Bi6O8Te in R-3 | HSE06 | photon energy at which the absorption coefficient reaches 10 μm⁻¹ 2.945 eV | reflectance at 589 nm 21.66 % | index of refraction at 589 nm 2.741 | extinction coefficient at 589 nm 0.000 | index of refraction at 193 nm 1.801 | extinction coefficient at 193 nm 1.542
Pb4SnSe2Te3 in R3m | GFN1-xTB (tight binding) | VRH shear modulus G 50.71 GPa | Hill-averaged Young's modulus 129.8 GPa | second-order elastic constant C11 167.4 GPa | second-order elastic constant C12 40.41 GPa | second-order elastic constant C13 86.97 GPa | second-order elastic constant C33 123.1 GPa
platinum iridium germanide (PtIr2Ge4) in R-3m | r2SCAN+rVV10 | D(E) averaged from about 0.2 eV below to about 0.2 eV above E_F 0.331 states/eV per atom
Fe3Au5CoNi intermetallic in Pm | PBEsol | D(E) averaged from about 0.2 eV below to about 0.2 eV above E_F 0.928 states/eV per atom | spin polarization ratio near the Fermi energy -72.55 % | highest spin magnetic moment among all atomic sites 2.889 μ_B
AuCd-type MoPt, +3% biaxial strain in the (001) plane | LDA | D(E) averaged from about 0.2 eV below to about 0.2 eV above E_F 0.865 states/eV per atom | avg. Fermi velocity v_F 3.265 10⁵ m/s
cubic Na3SbSe4, at 3 GPa | LDA | atomic volume 22.3 Å³ per atom; vs experiment: Na3SbSe4 (I-43m) at ambient pressure: volume = 26.38 Å³/atom (diffraction)
Mg4SSe3 in Amm2, +3.6% biaxial strain in the (001) plane, other dimensions held | mTASK | hole conductivity effective mass (directional harmonic mean) 0.863 m₀
calcium lead oxide (Ca2PbO4) in I4/mmm | PBEsol | atomic volume 15.0 Å³ per atom; vs experiment: Ca2PbO4 (Pbam): volume = 13.73 Å³/atom (diffraction)
Li2PbF6 in P321 | GW (G0W0@r2SCAN) | computed electronic band gap 6.78 eV
MoFe2Pt3 in P4/mmm | OFR2 (remark: doubtful: it includes the strain energy of another functional's geometry) | E_f -0.25 eV/atom
KH2PO3Te in Cm | PBEsol | E_f -1.44 eV/atom
tetragonal BaTiO3 in P4mm, +3.6% shear strain between [100] and [001] | HSE06 | computed minimum direct band gap 4.083 eV | elastic strain energy 4.103 meV/atom | shear stress 3.552 GPa; vs experiment: unstrained BaTiO3 (tetragonal, P4mm): smallest direct gap = 3.13 eV (single crystal, 298 K, from k^2 extrapolation, optical absorption edge)
Fe2PdNi9 intermetallic in P4/mmm | PBEsol+DMFT | long-time d-shell moment in the paramagnet (maximum over sites) 2.512 μ_B | largest unscreened (instantaneous) d-shell local moment 2.740 μ_B
cesium manganese iron chloride (CsMnFeCl6) in P-31c | MACE-MPA-0 (machine-learned potential) (remark: not the ground state) | E_f -1.30 eV/atom
Ti3C2As in P63/mmc | OFR2 | computed electronic band gap 0.00 eV
K3SeO4F in I4/mcm, +2.25% shear strain between [100] and [001] | r2SCAN (remark: doubtful) | hole conductivity effective mass (directional harmonic mean) 3.031 m₀
vanadium palladium silicide (VPdSi) in Pnma | AM05 | computed electronic band gap 0.00 eV
YCrNi4 intermetallic in F-43m | PET-OMat-S (machine-learned potential) (remark: without LO-TO splitting) | ω_max(Γ) 323 cm-1
ZrPtNi3Pd intermetallic in Cm, Cm order with 33% unlike pairs | PET-OMat-S (machine-learned potential) | E_f -0.46 eV/atom
U3O8 in P-31m | HSE06 (remark: doubtful: it includes the strain energy of another functional's geometry) | E_f -3.11 eV/atom; vs experiment: U3O8 (Amm2): formation enthalpy = -3600 kJ/mol (298 K)
Ag2SnSe2Te in Cmc21, at 1 GPa | mBJ | computed electronic band gap 0.69 eV
rubidium indium bismuth chloride (Rb2InBiCl6) in R3, on the lattice of K2InBiCl6 | HSE06 | computed minimum direct band gap 2.659 eV
hafnium tantalum platinum silicide (Hf2TaPtSi4) in Pmm2 | HSE06 | computed electronic band gap 0.00 eV
lithium yttrium scandium telluride (Li2YScTe4) in P-1 | BLYP (remark: doubtful: it includes the strain energy of another functional's geometry) | E_f -1.28 eV/atom